| crystal | space group | case | observed | method | remark | result |
|---|---|---|---|---|---|---|
| WTeMo2O12 | P4 | - | - | r²SCAN | doubtful: the cell and its end members may not have kept one structure | E_mix (ref. WMoO6 and TeMoO6, both P4cc) 9.470 meV atom⁻¹ |
| NaCl-type TlI (110) | - | 15.1 Å slab | - | DFT-LDA | doubtful: it includes the strain energy of another functional's geometry | γ_surf 0.21 J/m^2 |
| MnBi2S4 | R-3m, no. 166 | freestanding sheet, 2 ML | - | rev-vdW-DF2 | - | mean nearest-neighbour (NN) spacing 2.674 Å; out-of-plane distance between the outermost atoms 21.98 Å; average interlayer distance d 12.36 Å |
| In2GaAs3 | P3m1, no. 156 | - | - | GGA-PBE | - | unit cell dimension a 4.272 Å; c-axis lattice parameter 10.48 Å |
| MnBi | P63/mmc | - | volume 24.50 Å³/atom (diffraction) | SevenNet-0 (machine-learned potential) | - | cell volume per atom 23.2 Å^3/atom |
| HfTiO4 | P21/m | - | HfTiO4 (orthorhombic, Pbcn): optical gap 3.42 eV (film, as deposited, indirect allowed transition, XPS Hf:Ti 0.48:0.52, optical absorption) | revPBE | - | calculated largest gap near E_F 2.884 eV; calculated occupied-unoccupied gap 2.884 eV |
| CuAu-ordered AlGaN2 | P-4m2, no. 115 | - | - | SevenNet-l3i5 (machine-learned potential) | - | cell volume per atom 11.2 Å^3/atom |
| CuPt-ordered Ga2AsSb (11-20) | - | 6.4 Å slab | - | WC | - | CBM depth below vacuum 4.57 eV |
| NaGaSe2 | I4/mcm | neutral Na-on-Ga antisite, 32-atom cell, from the pure elements | - | r²SCAN | - | formation enthalpy 2.20 eV |
| Mn3Ti2NbP6 | P-31m, no. 162 | - | - | GGA-PBE | - | electronic DOS in a window of about ±0.4 eV centered on the Fermi energy 0.690 states/eV per atom; spin polarisation in the vicinity of the Fermi level -18.98 %; maximum local spin moment 2.369 Bohr magnetons; E_mix (ref. MnTiP2 and MnNbP2, both P-3m1) 4.962 meV atom⁻¹ |
| SnGeSe2 | P21/m, no. 11 | freestanding sheet, 2 ML | - | HSE06@PBE | - | calculated E_g^dir 1.359 eV |
| HfZrO4 | Pc, no. 7 | V_Zr^{0} center, calculated in a cell of 24 atoms | - | HSE | doubtful | calculated largest gap near E_F 2.881 eV; calculated occupied-unoccupied gap 0.363 eV; net spin magnetization integrated over the cell 2 Bohr magnetons; maximum local spin moment 0.680 Bohr magnetons |
| CdGeBr6 | R3, no. 146 | freestanding sheet, 2 ML | - | DFT-LDA | - | CBM depth below vacuum 5.51 eV |
| Hf6O | P-31c, no. 163 | - | - | r²SCAN | - | unit cell dimension a 5.551 Å; c-axis lattice parameter 10.19 Å |
| YCI | - | Br_I center in a sheet, 1 out of 8 | - | GGA-PBE | - | unit cell dimension a 3.890 Å; b-axis length 7.267 Å; out-of-plane distance between the outermost atoms 6.993 Å; mean dopant-site bond length (CN = 3) 2.961 Å; relative change in area per atom -0.825 % |
| zinc-blende HgTe | - | Al_Hg center, 1 out of 16 | - | r²SCAN | - | unit cell dimension a 6.567 Å; mean dopant-site bond length (CN = 4) 2.665 Å; relative variation of the volume per atom -0.362 % |
| Bi3Sb3SeS2Te6 | - | freestanding sheet | - | DFT-LDA | doubtful: the cell and its end members may not have kept one structure | alloy formation energy referenced to the corresponding BiSbSeTe2 and BiSbSTe2 sheets -0.050 meV atom⁻¹ |
| BaSn | Cmcm | (001) surface, 4.7 Å film | - | MACE-MPA-0 (machine-learned potential) | - | γ_surf 0.42 J/m^2 |
| Cu5Zn | P-3m1 | (10-10) surface, 8.8 Å film | - | GGA-PBEsol | doubtful | electronic DOS in a window of about ±0.2 eV centered on the Fermi energy 0.301 states/eV per atom |
| CdS (10-10) | P63/mmc, no. 194 | 9.9 Å slab | - | GGA-PBEsol | - | γ_surf 0.55 J/m^2 |
| Li4MgZnSiGeO8 | Pm, no. 6 | - | - | r2SCAN+D3(BJ) | - | calculated VBM–CBM gap 4.48 eV |
| Tl2SnCl6 (111) | Fm-3m, no. 225 | 5.9 Å slab | - | RPBE | - | CBM depth below vacuum 4.43 eV |
| tetragonal AgInSe2 (110) | - | 6.6 Å slab | - | GGA-PBE | - | IP 5.65 eV |
| dhcp Al | - | N_i^{0} center, 48-atom cell, μ_i = μ_i(pure element) | - | GGA-PBE | doubtful | formation enthalpy -0.74 eV |
| IrTe2 | - | thin (100)-oriented layer, slab thickness of about 10 Å | - | GGA-PBE | - | electronic DOS in a window of about ±0.2 eV centered on the Fermi energy 0.521 states/eV per atom |
| RbKBrI (110) | P4/mmm, no. 123 | 14.1 Å slab | - | HSE03 | - | CBM depth below vacuum 1.61 eV |
| Ge2TeSe | - | sheet | - | HSE | - | IP 4.64 eV |
| RuCoSi | P-62m, no. 189 | - | - | GGA-PBEsol | - | unit cell dimension a 6.707 Å; c-axis lattice parameter 2.771 Å |
| GeBiSbSe4 | R3m | sheet, 2 layers | - | rev-vdW-DF2 | - | mean nearest-neighbour (NN) spacing 2.808 Å; out-of-plane distance between the outermost atoms 23.67 Å; average interlayer distance d 13.15 Å |
| Mn3Fe4 (0001) | R-3m, no. 166 | 11.2 Å slab | - | GGA-PBEsol | doubtful | net magnetization 1.01 μB per atom |
| GaAl3O6 | R3, no. 146 | Sn_Al center (site 1 of 3), 1 out of 12 | - | GGA-PBEsol | - | net spin magnetization integrated over the cell 0.924 Bohr magnetons; maximum local spin moment 0.311 Bohr magnetons |
| AgNO2 | Imm2, no. 44 | C_N center, 1 out of 8 | - | r²SCAN | - | net spin magnetization integrated over the cell 1 Bohr magnetons; maximum local spin moment 0.092 Bohr magnetons |